Simulation summary

Calculations on covellite CuS (space group P63/mmc) (on the r2SCAN structure) with HSE06 with spin-orbit coupling yield a calculated band gap of 0.00 eV.
Calculations on tetragonal thallium indium selenide (space group I4/mcm, #140) (geometry from r2SCAN plus rVV10 nonlocal correlation) with QSGW yield a calculated band gap of 1.90 eV. Experiment gives it a band gap of 1.1 eV.
With HSE06+D3, we obtain for PrAlO3 (space group R-3c) (remark: 4f levels left out) a calculated band gap of 5.51 eV.
With r²SCAN with its own U and V, we obtain for wulfenite (PbMoO4) (space group I41/a) (on the r2SCAN structure) a calculated band gap of 3.56 eV.
With DFT-PBE, we obtain for orthorhombic GeS2 (space group Fdd2) (remark: it relaxed far from the starting structure) a calculated band gap of 2.20 eV. Measurements on GeS2 (amorphous) find an optical gap of 3.2 eV (298 K, approximate).
With HSE06+D3, we obtain for La2O2(SO4) (space group C2/c) a calculated band gap of 6.87 eV. Experimentally, it has a band gap of 5.3 eV (monoclinic).
Calculations on kesterite Cu2ZnGeS4 (space group I-4) (on the r2SCAN structure) with r²SCAN with spin-orbit coupling yield a calculated band gap of 1.01 eV. Experimentally, it has a band gap of 2.25 eV (single crystal, spectroscopic ellipsometry at room temperature).
With an optimally tuned hybrid with spin-orbit coupling, we obtain for chalcopyrite copper gallium ditelluride (geometry from r2SCAN plus rVV10 nonlocal correlation) a calculated band gap of 1.23 eV. Experiment gives it a band gap of 1.24 eV (at about 300 K).
With DFT-PBE, we obtain for Ca5B3O9F (space group Cm, #8) a calculated band gap of 4.27 eV.
With G₀W₀@r²SCAN, plus r²SCAN's shift by spin-orbit coupling, we obtain for Pb2NbO8Se2Cl (space group P2_1, #4) (with r2SCAN cell and atomic positions) a calculated band gap of 4.39 eV. Measurements on Pb2NbO8Se2Cl (monoclinic) find a band gap of 3.67 eV.
Calculations on GdScO3 (space group Pnma) (on the r2SCAN structure) with hybrid DFT (HSE06) yield a calculated band gap of 6.18 eV.
Calculations on cadmium thiochromite thiospinel with OFR2 yield a calculated band gap of 0.79 eV. In experiments on CdCr2S4 (Fd-3m), the optical gap is 1.6 eV (spinel, 300 K, approximate).
Calculations on cadmium telluromolybdate (space group P-42_1m, #113) with HSEsol yield a calculated band gap of 4.39 eV. When it is measured, the band gap is 3.59 eV (tetragonal).
Calculations on Cu3SbSe4 (space group I-42m) with r²SCANh yield a calculated band gap of 0.00 eV. When it is measured, the band gap is 0.3 eV (direct, approximate).
Calculations on Tl2Te3 (space group Cc) (on the r2SCAN+rVV10 structure) with PBE0 yield a calculated band gap of 1.27 eV. As measured, Tl2Te3 (C2/c) has a band gap of 0.7 eV (single crystal, conductivity and Hall effect).
With revPBE, we obtain for NdVO4 (space group I41/amd) (remark: 4f levels left out) a calculated band gap of 2.96 eV. When NdVO4 (I41/amd) is measured, the band gap is 3.72 eV (zircon, single crystal, optical absorption).